Simulation summary

| Compound | Symmetry | Case | measured | Method | Remark | Result |
|---|---|---|---|---|---|---|
| CrNb2O7 | Cm, No. 8 | - | - | PBE+U | - | mean atomic volume 13.7 Å3/atom |
| tin monoxide | - | isolated sheet | - | PW91 | - | E_vac − E_CBM 2.14 eV |
| rutile nickel fluoride | - | +1% biaxial strain in the (001) plane | - | LDA | doubtful; without LO-TO splitting | top zone-centre optical mode 446 cm^-1 |
| AlBN2 | R3m, No. 160 | +0.5% uniaxial strain along [0001] | - | SCAN | - | electron band mass 0.42 m₀ |
| In3GaN4 | Pm | +1% biaxial strain in the (001) plane | - | PBE | - | longest center-to-vertex distance in the Ga coordination polyhedron 2.072 Å; lattice strain perpendicular to the (001) planes -0.799 % |
| brookite titanium dioxide | Pbca, No. 61 | -3% uniaxial strain along [010] | - | rigid-ion Morse (force field) | - | energy difference ΔE with respect to the unstrained lattice 7.531 meV/atom; uniaxial normal stress (compression negative) -7.342 GPa |
| clinosafflorite (cobalt diarsenide) | - | - | band gap 0.35 eV (thermal gap, approximate) | LDA | doubtful: the gap is so narrow that the bands may be crossed or inverted | calculated band-gap energy 0.08 eV |
| Ag2MnVF7 | Imma, No. 74 | - | - | PBE+U | - | mean atomic volume 14.8 Å3/atom |
| CdHg5Te6 | Pm, No. 6 | - | - | Stillinger-Weber (force field) | - | mean atomic volume 33.7 Å3/atom |
| Ti3HfCN3 | Amm2 | +2.25% biaxial strain in the (100) plane | - | PBE | - | a 3.048 Å; cell parameter along the b axis 8.896 Å; lattice parameter c 6.303 Å; density 7.309 g/cm3; mean nearest-neighbour distance 2.169 Å; shortest N–X distance (X in the first shell) 2.166 Å |
| fluorite-type PtSn2 | - | - | - | r2SCAN | doubtful | polycrystalline shear wave velocity 1.619 km/s; ΘD (elastic) 191.9 K |
| CsCl-type cesium auride | Pm-3m, No. 221 | at 6 GPa | CsAu (Pm-3m) at ambient pressure: volume 38.60 Å³/atom (293 K, diffraction) | PBE+D3(BJ) | - | mean atomic volume 28.9 Å3/atom |
| Ca2TiSnO6 | Pmm2, No. 25 | - | - | PBEsol | - | mean atomic volume 12.5 Å3/atom |
| Co | Fm-3m | - | Debye temperature 410 K (cubic); Co (P63/mmc): longitudinal speed of sound 5.73 km/s (polycrystal), transverse speed of sound 3000 m/s | SevenNet-0 (machine-learned potential) | - | polycrystalline longitudinal elastic wave velocity vl 4.698 km/s; polycrystalline shear wave velocity 2.510 km/s; ΘD (elastic) 376.2 K |
| ZnSiCl6 | P-3, No. 147 | - | - | revTPSS | doubtful: it includes the strain energy of another functional's geometry | ΔHf -0.96 eV per atom |
| GeBi2Se2Te2 | I-4m2, No. 119 | - | - | PET-OMat-S (machine-learned potential) | without LO-TO splitting | top zone-centre optical mode 140 cm^-1 |
| orthorhombic nickel germanide | Pnma, No. 62 | +2% biaxial strain in the (010) plane | - | SCAN | - | average DOS within approximately ±0.2 eV of the Fermi level 0.332 states/eV per atom |
| zinc telluride | P63mc, No. 186 | +1% uniaxial strain along [0001] | unstrained ZnTe (F-43m): volume 28.08 Å³/atom (diffraction) | Stillinger-Weber (force field) | - | mean atomic volume 28.5 Å3/atom |
| Rb3AuO2 | R-3c | - | - | PBE | - | mean atomic volume 26.3 Å3/atom |
| Ti3Cu2Al | Pmmn | +1.6% uniaxial strain along [010] | - | EAM (force field) | doubtful: it relaxed to a cell whose proportions differ from the given one's by over 8% | energy difference ΔE with respect to the unstrained lattice 0.363 meV/atom; uniaxial normal stress (compression negative) 0.433 GPa |
| BST50 | Pmm2, No. 25 | - | - | PBEsol | - | cell parameter along the b axis 7.860 Å |
| Mg5LaY4 | P4/mmm, No. 123 | -1% uniaxial strain along [100] | - | PBE | - | lattice parameter c 19.39 Å; density 3.639 g/cm3; mean nearest-neighbour distance 3.302 Å; shortest La–X distance (X in the first shell) 3.434 Å; longest center-to-vertex distance in the La coordination polyhedron 4.010 Å; average lateral strain 0.418 % |
| Sb4SeS | P-3m1, No. 164 | - | - | vdW-DF | - | ΔHf -0.13 eV per atom |
| LiVSe2 | R-3m, No. 166 | at 4 GPa | - | PBEsol | - | a 3.583 Å; lattice parameter c 18.20 Å; density 5.314 g/cm3; mean nearest-neighbour distance 2.544 Å; shortest Li–X distance (X in the first shell) 2.610 Å; longest center-to-vertex distance in the Li coordination polyhedron 2.610 Å |